Computed values

| Crystal | Symmetry | Case | Method | Remark | Result | observed |
|---|---|---|---|---|---|---|
| titanium zirconium chromium nitride (TiZrCrN3) | I4mm | - | HSE06 | - | magnetic moment per atom 0.5 μ_B/atom | - |
| Al4CN3Ti8 | P-3m1 | biaxially strained by -1% in the (0001) plane | r2SCAN | - | density of states within about 0.4 eV of the Fermi energy 0.419 states/eV per atom; total energy per atom referenced to zero strain 2.987 meV/atom; mean in-plane stress σ_∥ (positive = tensile) -3.578 GPa | - |
| GeNiPtSi | Pmn2_1 | biaxially strained by +1.6% in the (100) plane | PBE | - | mean atomic volume 15 Å^3/atom | - |
| ordered ScIn0.5Ga0.5O3 | R3 | biaxially strained by +1% in the (0001) plane | PW91 | - | mean atomic volume 12 Å^3/atom | - |
| sodium lanthanum titanate | Pmm2 | at p = 5 GPa | LDA | - | maximum first-shell bond length around oxygen 1.993 Å; volume change -2.301 % | - |
| manganese gallium nitride | Pm-3m | without spin polarization | r2SCAN | - | density of states within about 0.4 eV of the Fermi energy 1.312 states/eV per atom | - |
| Pb3Zr2O7 | I4/mmm | - | r2SCAN | - | average electron effective mass 0.43 m_0 | - |
| cubic barium zirconium oxide | Pm-3m | ε_[111] = -2.4%, uniaxial | LDA | - | mean atomic volume 14 Å^3/atom | unstrained BaZrO3 (Pm-3m): volume = 14.73 Å³/atom (diffraction) |
| ordered AlP0.25As0.5Sb0.25 | I-42m | - | PBE | without LO-TO splitting | highest phonon wavenumber at q = 0 (without LO–TO splitting) 394 1/cm | - |
| Bi2Cu2InPd2Sn | P3m1 | [1-100], [0001] shear strain component = +2.25% | r2SCAN | - | density of states within about 0.2 eV of the Fermi energy 0.342 states/eV per atom; total energy per atom referenced to zero strain 1.526 meV/atom; σ_shear 1.063 GPa | - |
| indium gallium arsenide (InGa2As3) | P6_3mc | - | LDA | - | mean atomic volume 24 Å^3/atom | - |
| cuprite (dicopper oxide) | - | biaxially strained by +4.5% in the (001) plane | PBE+D3 | - | total energy per atom referenced to zero strain 4.518 meV/atom; mean in-plane stress σ_∥ (positive = tensile) 1.396 GPa | - |